DFT results

We ran GGA-PBEsol on cubic Al3InP4 (P-43m) and found that its atomic volume is 21.5 A^3/atom. In the lab, unstrained Y2C (R-3m) shows a volume of 22.71 Å³/atom (diffraction). When Y2C (R-3m) (+3% biaxial strain in the (0001) plane) is calculated with GGA-PBEsol, the atomic volume is 23.4 A^3/atom. When Mg3ZnO4 (I4/mmm) (+2.4% biaxial strain in the (001) plane) is calculated with GGA-PBEsol, the atomic volume is 9.7 A^3/atom. In experiments on unstrained SrGaSnH (P3m1), the volume is 22.59 Å³/atom (diffraction). We ran PBE+D3(BJ) on trigonal SrGaSnH (P3m1) (ε_biax = -0.8% in the (0001) plane) and found that its atomic volume is 21.5 A^3/atom. When unstrained YIn3 (Pm-3m) is measured, the volume is 24.33 Å³/atom (diffraction). When L12 YIn3 (ε_biax = +1.5% in the (001) plane) is calculated with r²SCAN, the atomic volume is 25.1 A^3/atom. Measurements on unstrained MgO (Fm-3m) find a volume of 9.34 Å³/atom (diffraction). We ran rev-vdW-DF2 on B1 magnesia (+1.6% [001] uniaxial strain) and found that its atomic volume is 9.6 A^3/atom. Experimentally, CdSe (P63mc) has a volume of 28.05 Å³/atom (diffraction). We ran PET-MAD-S 1.6 (machine-learned potential) on cubic cadmium selenide (CdSe) (Fm-3m) and found that its atomic volume is 22.9 A^3/atom. When D022 TiAl3 (I4/mmm) (-0.75% biaxial strain in the (001) plane) is calculated with LDA, the atomic volume is 15.0 A^3/atom. When Mo3Al5 (P4/mmm) is calculated with LDA, the atomic volume is 14.7 A^3/atom. We ran PET-MAD-S 1.6 (machine-learned potential) on tetragonal GeSiC2 (P-4m2) (-1% [001] uniaxial strain) and found that its atomic volume is 11.1 A^3/atom. We ran PET-OMat-S (machine-learned potential) on vacancy-ordered double perovskite Cs2SnBr6 (Fm-3m) and found that its atomic volume is 39.8 A^3/atom. Experiment gives unstrained Sn (Fd-3m) a volume of 34.19 Å³/atom (diffraction). When gray tin (tin) (ε_biax = +0.5% in the (001) plane) is calculated with r²SCAN, the atomic volume is 35.6 A^3/atom.